Crystal, Symmetry, Case, experiment, Method, Theoretical bandgap [eV]
STeY, Cm, on the lattice of YSeS, -, HSE06, 1.69
Cd₅STe₄, C2/m, -, -, r2SCAN, 0.00
NiPtSi, P4/nmm, -, "NiPtSi (P-62m): band gap = 0 eV (metallic, no gap)", HSE06, 0.00
alpha-Al₄C₄Si, -, -3% biaxial strain in the (0001) plane, "unstrained Al4C4Si (hexagonal wurtzite-type Al4C4Si, P63mc): band gap = 2.5 eV (phase modulated spectroscopic ellipsometry)", CAM-B3LYP, 5.08
Mg₇S₃Te₄, R3m, -, -, HSE06, 2.32
PbTe₂Zn, R3m, -2% biaxial strain in the (0001) plane, -, optB88-vdW, 0.78
BiCu₂, P6₃/mmc, -, -, LDA (VWN), 0.00
magnesium hexafluorostannate, Fm3̄m, on the lattice of MgTiF6, -, HSE06, 8.01
CuNi₆W, P4/mmm, -, -, PBEsol+SOC, 0.00
GeSn2Zn3O6, P4mm, at 1 GPa, -, HSE06, 2.24
hexagonal palladium silicide, -, -1% biaxial strain in the (10-10) plane, "unstrained Pd2Si (P-62m): band gap = 0 eV (a metal, no gap)", HISS, 0.00
IrNV₃, Pm3̄m, -, -, HSE06, 0.00